DFT results

We ran PBEsol on K2Te in Fm-3m, no. 225 ((001) in-plane biaxial strain of -2%) and found that its crystal density is 2.656 g/cm^3, its average nearest-neighbor distance ⟨d_NN⟩ is 3.471 Å, its minimum distance from Te to its nearest neighbors is 3.471 Å, its largest Te–ligand distance in the first coordination shell is 3.471 Å and its ε_zz (z normal to the (001) plane) is 1.617 %. Experiment gives unstrained K2Te (fluorite, Fm-3m) a density of 2.52 g/cm³ (pycnometric).
When antifluorite K2S is calculated with PBEsol, the crystal density is 1.870 g/cm^3, the average nearest-neighbor distance ⟨d_NN⟩ is 3.168 Å, the cell parameter a is 7.316 Å and the average of the 4 shortest interatomic distances from the K site is 3.168 Å. Measurements on K2S (Fm-3m) find a density of 1.74 g/cm³ (cubic, 298 K) and a = 7.39 Å (fluorite, X-ray diffraction).
When FeAg3 in Pm-3m, no. 221 is calculated with PBEsol (remark: not the ground state), the crystal density is 10.02 g/cm^3, the average nearest-neighbor distance ⟨d_NN⟩ is 2.812 Å, the cell parameter a is 3.977 Å, the mean Ag–neighbor distance (12 nearest neighbors) is 2.812 Å and the mean Fe–neighbor distance (12 nearest neighbors) is 2.812 Å.
When half-Heusler ZrNiSn in F-43m, no. 216 is calculated with PBEsol, the crystal density is 7.978 g/cm^3, the average nearest-neighbor distance ⟨d_NN⟩ is 2.628 Å and the mean Zr–neighbor distance (4 nearest neighbors) is 2.628 Å. When it is measured, the density is 7.81 g/cm³ (MgAgAs type, X-ray density, X-ray powder diffraction).
We ran PBEsol on KH in Fm-3m and found that its crystal density is 1.537 g/cm^3, its average nearest-neighbor distance ⟨d_NN⟩ is 2.788 Å, its cell parameter a is 5.576 Å and its average of the 6 shortest interatomic distances from the K site is 2.788 Å. In the lab, KH (Fm-3m) shows a density of 1.47 g/cm³ (B1) and a = 5.71 Å (rock salt).
When rock-salt BaS ((001) in-plane biaxial strain of +1.6%) is calculated with PBEsol, the crystal density is 4.280 g/cm^3, the average nearest-neighbor distance ⟨d_NN⟩ is 3.159 Å, the minimum distance from Ba to its nearest neighbors is 3.159 Å, the largest Ba–ligand distance in the first coordination shell is 3.225 Å and the ε_zz (z normal to the (001) plane) is -0.499 %. In the lab, unstrained BaS (cubic, Fm-3m) shows a density of 4.25 g/cm³ (298 K).
When B2 CoAl in Pm-3m, no. 221 is calculated with PBEsol, the crystal density is 6.360 g/cm^3, the average nearest-neighbor distance ⟨d_NN⟩ is 2.442 Å, the cell parameter a is 2.820 Å and the average of the 8 shortest interatomic distances from the Co site is 2.442 Å. Experiment gives it a density of 6.14 g/cm³ (B2, from lattice parameters) and a = 2.86 Å.
When SnSi3 in R3m, no. 160 is calculated with PBEsol, the crystal density is 3.613 g/cm^3, the average nearest-neighbor distance ⟨d_NN⟩ is 2.411 Å, the cell parameter a is 4.034 Å, the c-axis length is 19.86 Å and the average of the 4 shortest interatomic distances from the Sn site is 2.543 Å.
When GaB2P3 in I-4m2, no. 119 is calculated with PBEsol, the crystal density is 3.624 g/cm^3, the average nearest-neighbor distance ⟨d_NN⟩ is 2.051 Å, the cell parameter a is 3.374 Å, the c-axis length is 14.83 Å and the average of the 4 shortest interatomic distances from the B site is 2.010 Å.
We ran PBEsol on NbAgCuAl in P4mm, no. 99 and found that its crystal density is 8.084 g/cm^3, its average nearest-neighbor distance ⟨d_NN⟩ is 2.631 Å, its cell parameter a is 2.847 Å, its c-axis length is 7.380 Å and its average of the 12 shortest interatomic distances from the Nb site is 2.861 Å.
When HfWN in P3m1, no. 156 is calculated with PBEsol, the crystal density is 15.55 g/cm^3, the average nearest-neighbor distance ⟨d_NN⟩ is 2.150 Å, the cell parameter a is 3.111 Å, the c-axis length is 4.794 Å and the average of the 6 shortest interatomic distances from the N site is 2.162 Å.
When IrSn2 in Fm-3m, no. 225 is calculated with PBEsol, the crystal density is 11.16 g/cm^3, the average nearest-neighbor distance ⟨d_NN⟩ is 2.749 Å, the cell parameter a is 6.348 Å and the average of the 8 shortest interatomic distances from the Ir site is 2.749 Å. As measured, it has a = 6.34 Å (cF12).
We ran PBEsol on NbWSi4 in P4/mmm, no. 123 and found that its crystal density is 7.761 g/cm^3, its average nearest-neighbor distance ⟨d_NN⟩ is 2.634 Å, its cell parameter a is 3.224 Å, its c-axis length is 8.010 Å and its average of the 10 shortest interatomic distances from the Nb site is 2.665 Å.
We ran PBEsol on CsCl-type LaIn and found that its crystal density is 7.131 g/cm^3, its average nearest-neighbor distance ⟨d_NN⟩ is 3.373 Å, its cell parameter a is 3.895 Å and its average of the 8 shortest interatomic distances from the La site is 3.373 Å. When it is measured, a = 3.985 Å (CsCl type, 298 K).
When MoTiGe2Si2 in F222 is calculated with PBEsol, the crystal density is 6.660 g/cm^3, the average nearest-neighbor distance ⟨d_NN⟩ is 2.538 Å, the cell parameter a is 4.776 Å, the b is 8.397 Å, the c-axis length is 8.587 Å and the average of the 10 shortest interatomic distances from the Mo site is 2.700 Å.
When chalcopyrite AgGaTe2 is calculated with PBEsol, the crystal density is 6.021 g/cm^3, the average nearest-neighbor distance ⟨d_NN⟩ is 2.663 Å, the cell parameter a is 6.271 Å, the c-axis length is 12.14 Å and the average of the 4 shortest interatomic distances from the Ag site is 2.736 Å. As measured, it has a density of 6.05 g/cm³ (chalcopyrite, X-ray) and a = 6.288, c = 11.94 Å.